- NiCu5 [P2/m]: optB86b-vdW calculated band gap 0.00 eV
- Rb2HfCl4Br2 [I4/m]: HSE06 calculated band gap 5.11 eV
- Ta2WMoC4 [Pmm2]: HSE06 calculated band gap 0.00 eV
- cadmium selenide [P6222]: HSE06 calculated band gap 0.81 eV; vs observed: CdSe (phase not stated): band gap = 1.8 eV (bulk value)
- ScAu4Sn [P6/mmm]: HSEsol calculated band gap 0.00 eV
- CuPt-ordered Ga2PAs [R3m], +0.5% biaxial strain in the (0001) plane: HSE06 calculated band gap 1.83 eV; vs observed: unstrained Ga2PAs (alloy, F-43m): band gap = 2.0 eV (300 K)
- NbAgNi4 [F-43m]: HSE06 calculated band gap 0.00 eV
- NbIrTiAl [F-43m]: HISS (remark: not the ground state) calculated band gap 0.00 eV
- ScSn3C3N [Pm]: LDA calculated band gap 1.51 eV
- BaAgZn2 [R3m]: HSE06 calculated band gap 0.00 eV
- titanium monotelluride [P-6m2]: HSEsol+SOC calculated band gap 0.00 eV
- 1T-niobium ditelluride [P-3m1]: vdW-DF-C09 calculated band gap 0.00 eV; vs observed: NbTe2 (phase not stated): band gap = 0 eV (metallic, no gap)
- Ba3InO4F [I4/mcm]: vdW-DF3-opt2 calculated band gap 3.17 eV
- ZnHfN2 [P3m1], ε_[0001] = +1.5%, uniaxial: HSE06 calculated band gap 2.92 eV
- BaAlGaSe4 [Ama2]: HSE06 calculated band gap 3.40 eV
- distrontium germanide [Fm-3m]: HSE06 calculated band gap 0.77 eV
- Cs2SrSn2Se2S2 [C2/m]: HSE06 calculated band gap 1.55 eV
- RuPtRhAl3 [Amm2]: HSE06 calculated band gap 0.00 eV
- dicopper tin trisulfide [Imm2]: HSE06 calculated band gap 0.60 eV
- CuSiSO2 [Pmc21]: PBEsol+DMFT calculated band gap 0.00 eV
- TiSiC2 [R3m], +1% uniaxial strain along [0001], other dimensions held: HSE06 calculated band gap 2.04 eV
- Pt3Au [Cmmm]: LDA calculated band gap 0.00 eV
- ZrMoS3Te [P3m1]: HISS calculated band gap 0.00 eV
- Ti4CuAl5 [P-6m2]: HSE06 calculated band gap 0.00 eV